DFT results

With r2SCAN, we obtain for Mg3CdSeTe3 [Amm2] a hole mass (harmonic mean over directions) of 0.423 m_e, a shear modulus (Hill average) of 14.48 GPa, a Young's modulus (Hill average) of 38.86 GPa, an energy of mixing from Cd4SeTe3 and Mg4SeTe3 in the Amm2 structure of 9.368 meV/atom, a Poisson's ratio (Hill average) of 0.341 and a longitudinal speed of sound in a polycrystal of 3.799 km/s. Calculations on lanthanum diantimonide(100) [P4/nmm, tetragonal] (4.5 Å film) with LDA (remark: doubtful) yield a density of states within about 0.2 eV of the Fermi level of 0.465 states/eV per atom. Calculations on Hg₃ZnSe₂Te₂(112̄0) [R3m, rhombohedral] (6.6 Å film) with HISS yield a calculated band gap of 1.87 eV. With PBEsol, we obtain for Sn₂OFBr(110) [Cmme, orthorhombic] (5.1 Å film) a surface energy of 0.20 J/m2. With SCAN, we obtain for ordered Sn₀.₅Si₀.₅ [P6₃/mmc, hexagonal] (remark: doubtful: it includes the strain energy of another functional's geometry) a formation energy of 0.15 eV/atom. Calculations on a neutral O vacancy (V_O) (2-fold site) in SrTa₂Nb₂O₆ [P4/mmm, tetragonal] (33-atom cell, from the pure elements) with PBEsol yield a formation energy of 5.38 eV. Calculations on La₃IrNi₂Sn₃ [P6̄2m, hexagonal] with PBEsol yield a volume of 21.8 Å³/atom. With optB88-vdW, we obtain for SrRh₂Ga₂(100) [P4/nmm, tetragonal] (6.5 Å film) a density of states within about 0.2 eV of the Fermi level of 0.462 states/eV per atom. Calculations on a neutral C vacancy (site 3 of 3) in Ti3Ta2Al2C3 [R3m] (40-atom cell) with r2SCAN yield a density of states within about 0.4 eV of the Fermi level of 0.410 states/eV per atom. With HISS, we obtain for ZrRhCuSi₂(100) [I4̄m2, tetragonal] (5.6 Å film) a work function of 4.45 eV. With optB88-vdW, we obtain for W₃Ag [Pm3̄m, cubic] a density of states within about 0.4 eV of the Fermi level of 0.585 states/eV per atom. With PBEsol, we obtain for the (11-20) surface of Cs5CuSb2 [R-3m] (12.7 Å film) a surface energy of 0.21 J/m2. Calculations on Sc₂Pt₂In(101) [P4/mbm, tetragonal] (12.1 Å film) with r2SCAN yield a mean distance to the nearest neighbour of 2.696 Å, a distance between the film's outermost nuclei of 11.38 Å and a shortest distance between two atoms of 2.548 Å. With HISS, we obtain for MoMnGaC [P6₃mc, hexagonal] a largest spin moment on one atom of 3.405 μB. With PET-MAD-S 1.6 (machine-learned potential), we obtain for TaMoC₂ [P4/mmm, tetragonal] an energy of mixing from TaC and MoC in the Fm-3m structure of -1.689 meV/atom. With r2SCAN, we obtain for a neutral S vacancy (V_S) (site 1 of 5) in Hg₂Zn₆S₅Se₃ [R3m, rhombohedral] (48-atom cell, from the pure elements) a formation energy of 1.04 eV. Calculations on a Pb dopant on a Si site (Pb_Si) (site 3 of 3) in Sr₂Pd₃ZnSi₄ [C222, orthorhombic] (1 in 12) with r2SCAN yield a lattice constant a of 6.119 Å, a lattice constant b of 6.082 Å, a lattice constant c of 10.27 Å, a mean distance from the doped site to its 5 nearest neighbours of 2.838 Å and a change in volume per atom of 2.989 %. With r2SCAN, we obtain for V₂Co₂Au(100) [P4/mbm, tetragonal] (13.6 Å film) (remark: doubtful: it includes the strain energy of another functional's geometry) a surface energy of 2.57 J/m2. Calculations on a Mn dopant on a Cu site (Mn_Cu) (site 1 of 2) in enargite-type copper thiophosphate (1 in 12) with LDA (remark: doubtful: it includes the strain energy of another functional's geometry) yield a substitution energy of 1.14 eV. Calculations on Ca₃SiO [Imma, orthorhombic] with AM05 yield a volume of 20.4 Å³/atom. Experiment gives Ca3SiO (Pnma) a volume of 20.98 Å³/atom (diffraction). Calculations on a Bi dopant on a Pu site (Bi_Pu) in Rb₂PuCl₆ [P3̄m1, trigonal] (16.7% Bi) with PBEsol+SOC (remark: doubtful: the moment doesn't fit the electron count, so bands are partly filled on this k-mesh) yield a calculated widest gap near the Fermi level of 0.265 eV and a calculated gap between filled and empty levels of 0.000 eV. With r2SCAN, we obtain for TaIrRh [P63/mmc] a lattice constant a of 4.390 Å, a lattice constant c of 5.458 Å, a density of 17.36 g/cm³, a mean distance to the nearest neighbour of 2.599 Å and a shortest distance between two atoms of 2.534 Å. Calculations on Ge₂As₂Te₅ [P3̄m1, trigonal] with HSE06 yield a calculated widest gap near the Fermi level of 0.533 eV and a calculated gap between filled and empty levels of 0.533 eV. With r2SCAN-L, we obtain for a neutral Al vacancy (V_Al) (site 1 of 8) in TiW₂MoAl₁₂ [Pmm2, orthorhombic] (32-atom cell, from the pure elements) (remark: doubtful: it includes the strain energy of another functional's geometry) a formation energy of 0.29 eV. Calculations on a sheet of LuHCl [R-3m] (2 layers) with r2SCAN+rVV10+SOC yield a density of states within about 0.2 eV of the Fermi level of 0.133 states/eV per atom. With PBEsol, we obtain for a neutral Ta vacancy (V_Ta) (next to 12 Ta and 2 W) in Ta₅W [Cmmm, orthorhombic] (24-atom cell, Ta-rich) a formation energy of 3.65 eV. Calculations on a neutral N vacancy (V_N) (next to 1 Cr, 4 Mo and 1 Nb) in NbMoCr₂N₂ [P4mm, tetragonal] (24-atom cell) with r2SCAN yield a mean outward shift of the defect site's first shell of neighbours of -0.134 Å and a largest shift of a host atom of 0.196 Å. With MACE-MPA-0 (machine-learned potential), we obtain for ordered Ta₀.₅Nb₀.₅Ru [P4/mmm, tetragonal] a volume of 16.0 Å³/atom. Calculations on Al₃B₂P₄As(010) [Cm, monoclinic] (5.3 Å film) with HSE06 yield a calculated smallest direct gap of 0.672 eV. Calculations on a neutral Te vacancy (site 6 of 6) in MgCd2Zn3Te6 [Pmm2] (24-atom cell) with SOGGA11-X yield a calculated widest gap near the Fermi level of 3.070 eV and a calculated gap between filled and empty levels of 3.070 eV. With LDA, we obtain for Ni₃Ge₂ [R3̄m, rhombohedral] a density of states within about 0.2 eV of the Fermi level of 0.583 states/eV per atom. Calculations on Na₄CuAgCl₆ [Cmmm, orthorhombic] with r2SCAN yield a volume of 20.9 Å³/atom.